Simulation summary

formula, symmetry, case, theory, remark, result, measured
BeHg3S4, I-42m, -1% biaxial strain in the (001) plane, HSE06, -, (001) out-of-plane strain 1.296 %, -
Na2RuBr6, R-3, -, r2SCAN, -, mean density of states in a window of roughly ±0.2 eV centred on EF 0.523 states/eV per atom; spin polarization P close to the Fermi level -100 %; maximum atom-resolved spin moment 1.465 μ_B, -
NaBiSTe, R3m, -, PBEsol, -, conduction-band effective mass 0.16 m₀, -
triclinic PdSe6Br2, "P-1, no. 2", -, optB88-vdW, -, calculated minimum vertical band gap 0.649 eV, -
tetragonal Ag2HgGeTe4, "I-42m, no. 121", -, HSE12, -, mean atomic volume 32.2 Å3/atom, -
tetragonal KCl2, "I4/mmm, no. 139", -, DD-RSH-CAM, -, calculated VBM–CBM gap 6.94 eV, -
monoclinic ordered In0.5Ga0.5P, "C2/m, no. 12", -, r2SCAN, -, mean atomic volume 18.7 Å3/atom, -
orthorhombic Fe2Pd4CuPt, "Cmmm, no. 65", -, v2-sregTM, -, calculated VBM–CBM gap 0.00 eV, -
orthorhombic Cu2GeTe3, "Imm2, no. 44", -0.75% uniaxial strain along [001], r²SCAN+SOC, -, "mean density of states in a window of roughly ±0.2 eV centred on EF 0.146 states/eV per atom; strain energy Es 0.171 meV/atom; uniaxial stress (+ tensile, − compressive) -0.299 GPa", -
orthorhombic Mg3STe2, "Imm2, no. 44", -, HSE06, -, calculated VBM–CBM gap 2.83 eV, -
AcInSe2, P21/m, -, PBEsol+SOC, -, calculated minimum vertical band gap 1.456 eV, -
tetragonal SrGaN, "P4/nmm, no. 129", -1% uniaxial strain along [100], MACE-MPA-0 (machine-learned potential), -, lowest zone-center optical phonon frequency (negative if imaginary) 64.10 cm-1, -
zinc-blende CdS, -, +1% uniaxial strain along [001], rVV10, -, calculated minimum vertical band gap 0.757 eV, "unstrained CdS (sphalerite, F-43m): band gap 2.42 eV (298 K)"
rhombohedral HfNb2C2, "R-3m, no. 166", -, optB88-vdW, doubtful: it includes the strain energy of another functional's geometry, E_form -0.79 eV atom⁻¹, -
orthorhombic AgCu2In, "Ama2, no. 40", -, PBEsol, without LO-TO splitting, maximum zone-center phonon frequency (no LO-TO splitting) 201 cm-1, -
orthorhombic Nb2MoPt, "Immm, no. 71", -, SG4, -, mean atomic volume 16.3 Å3/atom, -
Sr2Cu2ZnO2S2, I4/mmm, -, PBEsol, -, mean atomic volume 15.2 Å3/atom, -
orthorhombic Mn2SnS4, "Cmmm, no. 65", +0.75% shear strain between [010] and [100], PBEsol, -, mean density of states in a window of roughly ±0.2 eV centred on EF 0.121 states/eV per atom; maximum atom-resolved spin moment 4.105 μ_B; strain energy Es 0.122 meV/atom; shear stress τ 0.278 GPa, -
cubic Y3AlN, "Pm-3m, no. 221", -0.8% biaxial strain in the (111) plane, HSE06, -, calculated VBM–CBM gap 0.00 eV, -
monoclinic ordered Sr0.5Ca0.5ZnTeO5, "C2, no. 5", -, r2SCAN, -, maximum zone-centre vibrational frequency of the computational cell 795.7 cm-1, -
CuBiO4, I-4, -, r2SCAN, doubtful, orientationally averaged effective hole mass (harmonic average) 3.514 m₀, -
tetragonal ordered In0.5Ga0.5As0.5Sb0.5, "P4mm, no. 99", -, r²SCAN+SOC, -, mean density of states in a window of roughly ±0.2 eV centred on EF 0.341 states/eV per atom; mean Fermi speed 8.368 10⁵ m/s, -
monoclinic MoAs2, "C2/m, no. 12", +4.5% uniaxial strain along [001], LDA, -, mean atomic volume 16.6 Å3/atom, unstrained MoAs2 (C2): volume 16.77 Å³/atom (diffraction)
CsCl-type CsI, Pm-3m, at 1 GPa, PBEsol, -, mean atomic volume 42.8 Å3/atom, CsI (Pm-3m) at ambient pressure: volume 47.62 Å³/atom (diffraction)